Mo₄S₅SeTe₂ [Cm] / r²SCAN+D3(BJ) / lattice parameter a 16.05 Å / lattice parameter b 3.276 Å / c-axis length 11.30 Å / calculated density 6.005 g/cm3 / average nearest-neighbor distance 2.461 Å / ∠(a, c) of the conventional cell 125.2 degrees
Pb4HfNbTi2O12 [Amm2] / SevenNet-0 (machine-learned potential) / volume 13.7 Å³ per atom
Fe, (110) film, about 11 Å thick / DFT (LDA) (remark: doubtful) / density of states within about 0.2 eV of the Fermi energy 1.812 states/eV per atom
WGe(0 0 1) slab [P2₁3], 7.5 Å film / DFT (r2SCAN) / density of states within about 0.2 eV of the Fermi energy 0.468 states/eV per atom
orthorhombic dibismuth triselenide [Pnma], 2D sheet, 2 layers / optB88-vdW / computed Eg (direct) 1.111 eV [measured: Bi2Se3 (tetradymite-type, 2 quintuple layers, R-3m): optical gap = 0.8 eV (few layers, film, 2 layers, optical absorption)]
SbAs [R3m] / PW91 / computed E_gap 0.00 eV [measured: band gap = 0 eV (metallic, no gap)]
Pb₃C₂Ge(112̄0) slab [P3m1], 3.9 Å film / DFT-PBEsol / γ_surf 0.38 J/m^2
GeAsSe, neutral V_Ge center (site 1 of 2) in a sheet, 24-atom cell / DFT-PBE / VBM depth below vacuum 4.96 eV
WMo [Cmmm], (010) surface, 18.0 Å film / DFT-PBE / density of states within about 0.2 eV of the Fermi energy 0.661 states/eV per atom
TaNbRu₅Co [Immm] / PBE+rVV10L / density of states within about 0.4 eV of the Fermi energy 1.126 states/eV per atom
BiBr3 [C2/m], sheet, 1 layer / DFT (LDA) / mh* (harmonic average over directions) 2.599 m0
manganous sulfide [R3̄m], Sb_Mn center, 1 in 14 / DFT (r2SCAN) / total spin moment per cell 4 μ_B / largest atomic spin magnetic moment 4.355 μ_B
Zr₄CN₃ [C2/m] / SevenNet-l3i5 (machine-learned potential) / G_VRH 123.1 GPa / Young's modulus (Voigt–Reuss–Hill average) 315.7 GPa / Hill-averaged Poisson ratio 0.282
InGaSeTe [P3m1], 2D sheet, 3 layers / PBE+D3(BJ) / average nearest-neighbor distance 2.641 Å / vertical height h between the lowest and highest atoms 21.83 Å / average spacing between neighboring layers 8.301 Å
barium sulphite [P2₁/m] / DFT-PBEsol / εs 9.0
Mg2PBr [R3m], (11-20) surface, 4.2 Å film / SCAN / electron affinity χ 3.33 eV
InGa₂Sb₃ [P3m1] / RPBE+D3 / computed E_gap (HOMO-LUMO) 0.000 eV
KCd4P3 [R-3m], neutral K vacancy, under -3% of biaxial strain in the (0001) plane, 32-atom cell, from the pure elements / r²SCAN+D3(BJ) (remark: doubtful: it includes the strain energy of another functional's geometry) / energy of formation 2.38 eV
monoclinic InGaO3 [C2/m] / DFT-PBEsol / volume 12.4 Å³ per atom [measured: InGaO3 (P63/mmc): volume = 11.42 Å³/atom (diffraction)]
BN [P-6m2], sheet, 1 layer / hybrid DFT (HSE06) / VBM depth below vacuum 6.62 eV
copper monoiodide [P3m1], 2D sheet, 2 layers / hybrid DFT (HSE06) / electron affinity χ 2.39 eV [measured: CuI (F-43m): electron affinity = 2.1 eV]
TaWMo2 [Cmm2] / PW91 / density of states within about 0.2 eV of the Fermi energy 0.448 states/eV per atom / Fermi velocity averaged over the Fermi surface 6.878 10⁵ m/s
TaW(0 1 0) slab [Cmmm], 13.9 Å film / DFT-PBE / density of states within about 0.2 eV of the Fermi energy 0.863 states/eV per atom
SeS₅ [C2] / PBE+D3(BJ) / average distance from Se to its 2 nearest neighbors 2.258 Å / average distance from S to its 2 nearest neighbors 2.113 Å